Within HISS, CaPdAs$_{2}$O$_{6}$ in R3 (remark: doubtful: the cell may not be fully relaxed) is found to have a theoretical smallest valence-to-conduction band gap at the same k-point of 3.130 eV. AuB in P$\bar{3}$m1 was studied in r²SCAN, where its bulk resistivity × MFP, basal plane equals 6.911 10⁻¹⁶ Ω m² and its out-of-plane (c-axis) ρλ product equals 9.985 10⁻¹⁶ Ω m². Within PET-OMat-S (machine-learned potential), Mg$_{3}$Sc$_{3}$Rh$_{2}$ in P$\bar{6}$2m is found to have a c$_{11}$ of 112.7 GPa, a c$_{12}$ of 57.96 GPa, a c$_{13}$ of 58.99 GPa, a c$_{33}$ of 95.52 GPa and a c$_{44}$ of -10.33 GPa. Within r²SCAN+rVV10, FePtF$_{6}$ in R$\bar{3}$ is found to have an average volume per atom of 12.2 Å³ per atom. Within r²SCAN, BaAl$_{2}$Te$_{4}$ in I422 is found to have a softest optical mode frequency at q = 0 (negative if unstable) of 30.39 cm-1, a direction-averaged lattice contribution to the thermal conductivity at 300 K of 1.570 W/(m K), a phonon thermal conductivity perpendicular to the c-axis at 300 K of 0.911 W/(m K), a c-axis lattice thermal conductivity at 300 K of 2.888 W/(m K) and an orientation-averaged phonon thermal conductivity at 300 K for isotopically pure material of 1.587 W/(m K). Within MACE-MPA-0 (machine-learned potential), Cd$_{2}$HgZnS$_{4}$ in Pmm2 is found to have a θ$_{D}$ from the mean sound velocity of 213.2 K. Within r²SCAN, ordered Cs$_{0.5}$K$_{0.5}$S in Imm2 is found to have a theoretical energy band gap of 2.10 eV. Within MACE-MPA-0 (machine-learned potential), ScTiCuGa in P4mm (remark: doubtful: it relaxed to a cell whose proportions differ from the given one's by over 8%) is found to have a softest optical mode frequency at q = 0 (negative if unstable) of 111.1 cm-1. CaNiO$_{2}$ in Cmcm was studied in GGA-PBEsol (remark: without LO-TO splitting), where its highest phonon wavenumber at q = 0 (without LO–TO splitting) equals 726 cm-1. Within HSE06, Sc$_{3}$MnIn$_{2}$ in P4/mmm is found to have a theoretical energy band gap of 0.00 eV. Within HSE06+BSE, m-hafnia (-3.6% strain applied along the [100] axis) is found to have a BSE refractive index at 589 nm of 2.235. Experimentally, HfO2 (monoclinic, P21/c) has a refractive index of 1.89 (film, at 630 nm, sputtered 180 min, 780 nm thick, spectrophotometry). Within HISS+SOC, Ta2Pd in P4/nmm is found to have an average volume per atom of 16.9 Å³ per atom. Within TPSS, Ca$_{2}$RuZn$_{3}$ in R$\bar{3}$m is found to have an average volume per atom of 18.5 Å³ per atom. Within r²SCAN, BaCaBi2O4I2 in Amm2 is found to have an ε$_{s}$ of 14.3. CaTi$_{2}$Cu$_{3}$ in P4/mmm was studied in GGA-PBEsol, where its average volume per atom equals 16.0 Å³ per atom. Cu2Sb-type MnAlGe in P4/nmm (at 10 GPa) was studied in r²SCAN, where its density of states within about 0.2 eV of the Fermi energy equals 0.290 states/eV per atom, its spin polarisation near the Fermi level equals 35.64 % and its largest single-site spin moment (m$_{max}$) equals 2.366 μ_B. Experimentally, MnAlGe (P4/nmm) at ambient pressure has an ordered moment of 1.4 μB (powder, for Mn, neutron diffraction). In$_{2}$AlGaB$_{2}$N$_{6}$ in P1 was studied in HSE06, where its theoretical smallest valence-to-conduction band gap at the same k-point equals 3.175 eV. Within PET-OMat-S (machine-learned potential), Li$_{2}$Ga$_{2}$SeTe$_{3}$ in C2 (remark: without LO-TO splitting) is found to have a highest phonon wavenumber at q = 0 (without LO–TO splitting) of 324 cm-1. GaAlB2As3P in Pm was studied in GGA-PBEsol, where its m$_{h}$* (harmonic average over directions) equals 0.210 mₑ, its Hill shear modulus equals 65.75 GPa, its E$_{Hill}$ equals 160.5 GPa, its maximum phonon frequency at Γ (simulation cell) equals 676.2 cm-1, its mixing enthalpy with respect to Pm GaAlB$_{2}$P$_{4}$ and Pm GaAlB$_{2}$As$_{4}$ equals -28.04 meV per atom and its Hill-averaged Poisson ratio equals 0.221. V$_{6}$MoRh in Cmmm was studied in GGA-PBEsol, where its softest optical mode frequency at q = 0 (negative if unstable) equals 183.4 cm-1, its e-ph coupling constant equals 0.364 and its electron mean free path at 300 K equals 6.942 nm. Within GGA-PBEsol, SrZrPd2 in P4/mmm is found to have a softest optical mode frequency at q = 0 (negative if unstable) of 66.19 cm-1, a phonon-induced electrical resistivity parallel to the basal plane at 300 K of 15.85 micro-ohm cm, an e-ph resistivity at 300 K (I ∥ c) of 29.04 micro-ohm cm, an e-ph coupling constant of 0.267 and an electron mean free path at 300 K of 8.125 nm. Within sX-LDA, rhombohedral Ge4SSeTe2 in R3m (at a pressure of 3 GPa) is found to have a theoretical smallest valence-to-conduction band gap at the same k-point of 0.608 eV. Pb$_{3}$CdSe$_{4}$ in C2/m (biaxial ε$_{∥}$ = -0.75%, (010) plane) was studied in LDA, where its average volume per atom equals 26.2 Å³ per atom. Within MACE-MPA-0 (machine-learned potential), Sc$_{2}$BiAsO$_{6}$ in R3m is found to have a c$_{11}$ of 169.6 GPa, a c$_{12}$ of 83.86 GPa, a c$_{13}$ of 37.25 GPa, a c$_{33}$ of 98.73 GPa and a c$_{44}$ of 0.10 GPa.